Calculated properties

lithium orthoantimonate (Li3SbO4) (P2/c), Cl atom occupying an O lattice site, Wyckoff site 4g, x = 0.26, y = 0.14, z = 0.02, growth conditions minimizing the defect's E_form | r²SCAN with HSE06 band edges | formation energy with the Fermi level at midgap 1.37 eV
La6BO6N3 (010) (Cmcm), 2 O termination above LaN | r²SCAN | surface energy 1.06 J m⁻²
La4Bi3 (I-43d), Bi and La on each other's sites, charge: 0 | r²SCAN+rVV10 | formation energy of a close antisite pair 3.93 eV
orthorhombic silicon(IV) sulfide | r²SCAN+rVV10 | atomic volume 24.3 Å3/atom; vs measured: volume 24.96 Å³/atom (diffraction)
Ag2GeSeS2 (Cmc21), (100) surface, ending in Ag over S, from the bulk band edges | HSE | VBM depth below vacuum 6.07 eV
Ba2NdCu3O6 (P4/mmm), neutral O vacancy, site 4i at 0 0.5 0.13, O-rich | r²SCAN | E_form 2.86 eV
GeSi2O6 (C2/c), P atom occupying a Si lattice site, at the defect's most favorable μ limit | r²SCAN with HSE06 band edges | ΔE_f(q = +1) with the Fermi energy at the VBM -3.33 eV | ΔE_f(q = 0) with the Fermi energy at the VBM 1.86 eV | ΔE_f(q = -1) with the Fermi energy at the VBM 6.77 eV
molybdenum sulfoselenide (MoSeS) (P-3m1) | r²SCAN+rVV10 | atomic volume 19.5 Å3/atom
intermetallic Y5Mg4Pd (001) (P4/mmm), Mg termination above Y, Mg, Y and Mg | r²SCAN | E_vac − E_F 3.43 eV
sodium ferrate(IV) (Na4FeO4) (P-1), (001) slab, Na termination above O | r²SCAN+U | mean of the two principal surface stresses (tension positive) 0.3 N/m
cobalt monoselenide (CoSe) (P-3m1) | r²SCAN+rVV10 | magnetic moment 0.00 Bohr magnetons per atom
Ni1.5Fe1.5Ge (Pm-3m), random substitutional alloy | r²SCAN | atomic volume 11.7 Å3/atom
CoAuF6 (cobalt gold fluoride) (P-1) | r²SCAN+U+rVV10 | abs(m_spin) on Co (SOC) 2.97 Bohr magnetons
SrGaMoO5 (strontium gallium molybdenum oxide) (C2/c), (110) slab, O termination above Sr, from the bulk band edges | HSE | VBM depth below vacuum 4.34 eV
Cs3AlTe3 (cesium aluminum telluride) (P2_1/c), (10-1) slab, Te termination above Cs, Cs, Cs and Al, from the bulk band edges | r²SCAN+rVV10 | VBM depth below vacuum 3.85 eV
ordered Mg0.75Zn0.25S (P-43m), S antisite on the Zn site | HSE | (3+/2+) defect level above the top of the valence band 0.08 eV | (3+/2+) defect level below the bottom of the conduction band 4.02 eV | (2+/+) defect level above the top of the valence band 0.31 eV | (2+/+) defect level below the bottom of the conduction band 3.79 eV | (+/0) defect level above the top of the valence band 0.94 eV | (+/0) defect level below the bottom of the conduction band 3.16 eV